{"compound": "alpha-TeO₂", "space_group": "P4₁2₁2, no. 92", "method": "r2SCANh", "remark": "of the electrons alone, at long wavelengths", "refractive index n": 2.17, "birefringence δ": 0.130, "observed": "refractive index = 2.26 (at 633 nm), size of the birefringence = 0.16 (paratellurite, single crystal, at 589 nm)"}
{"compound": "6H-B phase of Ba₃NiSb₂O₉", "method": "r2SCAN+rVV10, with PBEsol+U's ε∞", "static dielectric constant κ": 18, "observed": "Ba3NiSb2O9 (P63/mmc): static permittivity = 14 (ceramic, at 7.8 GHz)"}
{"compound": "AlB2-type CrB₂", "method": "HSE06 hybrid DFT", "aggregate shear modulus [GPa]": 211, "E_iso [GPa]": 490, "ν (polycrystalline)": 0.160, "single-crystal elastic constant C11 [GPa]": 651, "single-crystal elastic constant C12 [GPa]": 109, "single-crystal elastic constant C13 [GPa]": 77.9, "observed": "shear modulus = 175 GPa (single crystal, 300 K, rectangular parallelepiped resonance), Young's modulus = 540 GPa, Poisson's ratio = 0.207 (300 K, Hill average of measured elastic constants), C11 = 583.7 GPa (single crystal, 300 K, rectangular parallelepiped resonance), C12 = 117.3 GPa (single crystal, 300 K, rectangular parallelepiped resonance), C13 = 119.7 GPa (single crystal, 300 K, rectangular parallelepiped resonance)"}
{"compound": "α-KHF₂", "space_group": "I4/mcm, no. 140", "method": "r2SCAN, harmonic", "remark": "without LO-TO splitting", "maximum zone-center phonon frequency (no LO-TO splitting) [cm^-1]": 1366, "observed": "highest zone-centre phonon = 1450 cm⁻¹ (infrared absorption between 90 and 293 K)"}